Task: estimate the PBE result for trigonal WTaN [P3m1, No. 156].
Answer: formation energy from the elements -0.3 eV/atom

Task: estimate the SevenNet-l3i5 (machine-learned potential) result for tetragonal ordered Hf0.5Zr0.25Ti0.25N [I-4m2, No. 119].
Answer: formation energy from the elements -1.7 eV/atom

Task: estimate the PET-OMAD-S (machine-learned potential) result for Mg8Si3Ge [Pm-3m].
Answer: formation energy from the elements -0.2 eV/atom

Task: estimate the LDA result for tetragonal B3N2P [I-4m2, No. 119] (remark: doubtful: it includes the strain energy of another functional's geometry).
Answer: formation energy from the elements -0.8 eV/atom

Q: What does PET-OMat-S (machine-learned potential) give for TaNb [Pm-3m]?
A: The formation energy from the elements is 0.0 eV/atom.

Q: What does PET-OMAD-S (machine-learned potential) give for cubic AgTlY2 [Fm-3m, No. 225]?
A: The formation energy from the elements is -0.4 eV/atom.

Q: What does PBEsol+D3(BJ) give for cubic ZnCd2Ge [F-43m, No. 216] (remark: doubtful: it includes the strain energy of another functional's geometry)?
A: The formation energy from the elements is 0.2 eV/atom.

Task: estimate the r²SCAN result for tetragonal yttrium thiophosphate [I-4, No. 82] (remark: doubtful: it includes the strain energy of another functional's geometry).
Answer: formation energy from the elements -1.1 eV/atom

Task: estimate the PET-MAD-S 1.6 (machine-learned potential) result for MgHgS2 [P-4m2].
Answer: formation energy from the elements -0.9 eV/atom

Q: What does PET-OMat-S (machine-learned potential) give for GaAl2P2Sb [P3m1]?
A: The formation energy from the elements is -0.4 eV/atom.

Task: estimate the PBEsol result for hexagonal Cu5Ca [P6/mmm, No. 191].
Answer: formation energy from the elements -0.1 eV/atom

Q: What does PBE give for tetragonal potassium tetrafluoropalladate(II) [P4/mmm, No. 123] (remark: doubtful: it includes the strain energy of another functional's geometry)?
A: The formation energy from the elements is -2.2 eV/atom.

Q: What does PBEsol give for ZrNb3C4 [Pm-3m]?
A: The formation energy from the elements is -0.7 eV/atom.

Q: What does PBEsol give for defect chalcopyrite zinc gallium telluride?
A: The formation energy from the elements is -0.3 eV/atom.

Q: What does PET-OMAD-S (machine-learned potential) give for tetragonal TlAgSe2 [I-42d, No. 122]?
A: The formation energy from the elements is -0.1 eV/atom.

Q: What does PBEsol give for orthorhombic Ga3N2P [Imm2, No. 44]?
A: The formation energy from the elements is -0.4 eV/atom.

Task: estimate the r²SCAN result for rhombohedral ordered GaP0.5Sb0.5 [R-3m, No. 166].
Answer: formation energy from the elements 0.0 eV/atom

Q: What does PET-OMat-S (machine-learned potential) give for rhombohedral MgPbSe2 [R-3m, No. 166]?
A: The formation energy from the elements is -0.9 eV/atom.

Q: What does PBEsol give for B2 GaNi?
A: The formation energy from the elements is -0.4 eV/atom.
Experimentally, it has a formation enthalpy of -89.81 kJ/mol (powder, 298 K, direct synthesis calorimetry).

Task: estimate the LDA result for hexagonal nickel nitride (remark: doubtful: it includes the strain energy of another functional's geometry).
Answer: formation energy from the elements -0.3 eV/atom

Q: What does PET-OMat-S (machine-learned potential) give for wurtzite cadmium selenide?
A: The formation energy from the elements is -0.6 eV/atom.
When it is measured, the formation enthalpy is -136.4 kJ/mol, or -0.7068 eV/atom (α, 298.15 K, emf).

Q: What does PBEsol give for cubic ordered InSb0.75P0.25 [P-43m, No. 215]?
A: The formation energy from the elements is -0.1 eV/atom.

Q: What does PBE give for rutile SnO2 [P42/mnm] (started as rutile)?
A: The formation energy from the elements is -1.6 eV/atom.
Experiment gives it a formation enthalpy of -580.7 kJ/mol (tetragonal, 298 K).

Task: estimate the SCAN result for hexagonal Ga2La [P6/mmm, No. 191] (remark: doubtful: it includes the strain energy of another functional's geometry).
Answer: formation energy from the elements -0.8 eV/atom
In the lab, it shows a formation enthalpy of -207.6 kJ/mol (298 K, direct synthesis calorimetry).